r²SCAN+D4 predicts that the $\mathrm{Te_{S}}$ defect in pyrite-type copper disulfide (12.5% Te) has a mean density of states in a window of roughly ±0.4 eV centred on E$_{F}$ of 0.508 states/eV per atom.

PBE gives Ni$_{3}$Sn$_{2}$Sb$_{2}$ (space group C2/m) (under -1% of biaxial strain in the (001) plane (on the ordered crystal's own axes)) a mean density of states in a window of roughly ±0.4 eV centred on E$_{F}$ of 0.449 states/eV per atom.

PBE gives a neutral N vacancy in HfTaCN (space group R3m) (28-atom cell) a mean density of states in a window of roughly ±0.4 eV centred on E$_{F}$ of 0.315 states/eV per atom.

vdW-DF2 gives CoCuSi2 (space group Pmc21) a mean density of states in a window of roughly ±0.4 eV centred on E$_{F}$ of 0.312 states/eV per atom.

PBEsol gives the $\mathrm{V_{N}}^{0}$ defect (site 1 of 5) in TaHf$_{5}$CN$_{5}$ (space group P3m1) (36-atom cell) a mean density of states in a window of roughly ±0.4 eV centred on E$_{F}$ of 0.302 states/eV per atom.

Experimentally, Sn (Fd-3m) has a C11 of 69 GPa (semiconducting form), a C12 of 29.3 GPa (inelastic neutron scattering) and a C44 of 36.2 GPa (inelastic neutron scattering). Experimentally, Sn (I41/amd) has a shear modulus of 18 GPa. Experimentally, Sn (β, I41/amd) has a Young's modulus of 50 GPa (298 K). WC predicts that α-tin has a mean density of states in a window of roughly ±0.4 eV centred on E$_{F}$ of 0.084 states/eV per atom, a G$_{VRH}$ of 21.37 GPa, a VRH-averaged elastic modulus E of 54.92 GPa, an elastic stiffness coefficient c$_{11}$ of 63.00 GPa, an elastic stiffness coefficient c$_{12}$ of 32.39 GPa and an elastic stiffness coefficient c$_{44}$ of 26.72 GPa.

PBE predicts that the $\mathrm{V_{Ti}}^{0}$ defect in Zr$_{2}$TiN$_{3}$ (space group I4/mmm) (30-atom cell) has a mean density of states in a window of roughly ±0.4 eV centred on E$_{F}$ of 0.294 states/eV per atom.

r2SCAN predicts that the $\mathrm{V_{C}}^{0}$ defect (next to 6 Nb) in HfNb$_{3}$C$_{4}$ (space group R$\bar{3}$m) (32-atom cell) has a mean density of states in a window of roughly ±0.4 eV centred on E$_{F}$ of 0.302 states/eV per atom.

In experiments on unstrained SrMn2As2 (trigonal CaAl2Si2-type, P-3m1), the ordered moment is 3.6 μB (for Mn, neutron diffraction). rSCAN predicts that SrMn2As2 (space group P-3m1) (under -1.6% of biaxial strain in the (0001) plane (on the ordered crystal's own axes)) has a mean density of states in a window of roughly ±0.4 eV centred on E$_{F}$ of 0.127 states/eV per atom and a maximum site-projected spin moment of 4.025 Bohr magnetons.

PBE+D3(BJ) predicts that the $\mathrm{N_{S}}$ defect (next to 3 Hf) in HfNbS$_{4}$ (space group P$\bar{3}$m1) (25% N) has a mean density of states in a window of roughly ±0.4 eV centred on E$_{F}$ of 0.539 states/eV per atom.

PBE gives Zr substituting for Hf (site 2 of 3) in HfTiN2 (space group P3m1) (1 in 12) a mean density of states in a window of roughly ±0.4 eV centred on E$_{F}$ of 0.368 states/eV per atom.

r2SCAN predicts that Br substituting for Se in PdSbSe (space group P213) (1 in 8) has a mean density of states in a window of roughly ±0.4 eV centred on E$_{F}$ of 0.349 states/eV per atom.

LDA predicts that HfZr$_{2}$WO$_{8}$ (space group P$\bar{4}$m2) has a mean density of states in a window of roughly ±0.4 eV centred on E$_{F}$ of 0.288 states/eV per atom and a formation energy referenced to the P$\bar{4}$m2 phases of Hf$_{3}$WO$_{8}$ and Zr$_{3}$WO$_{8}$ of -0.615 meV/atom.

PBE gives the $\mathrm{K_{Cs}}$ defect in CsHg$_{2}$ (space group Fd$\bar{3}$m) (1 in 8) (remark: doubtful) a mean density of states in a window of roughly ±0.4 eV centred on E$_{F}$ of 0.696 states/eV per atom.

PBE+D3(BJ) gives Nb$_{5}$S$_{8}$ (space group C2/m) a mean density of states in a window of roughly ±0.4 eV centred on E$_{F}$ of 0.416 states/eV per atom.

GFN1-xTB (tight binding) gives the $\mathrm{V_{Si}}^{0}$ defect (site 3 of 7) in CGe$_{4}$Si$_{7}$ (space group Cm) (36-atom cell) a mean density of states in a window of roughly ±0.4 eV centred on E$_{F}$ of 0.270 states/eV per atom.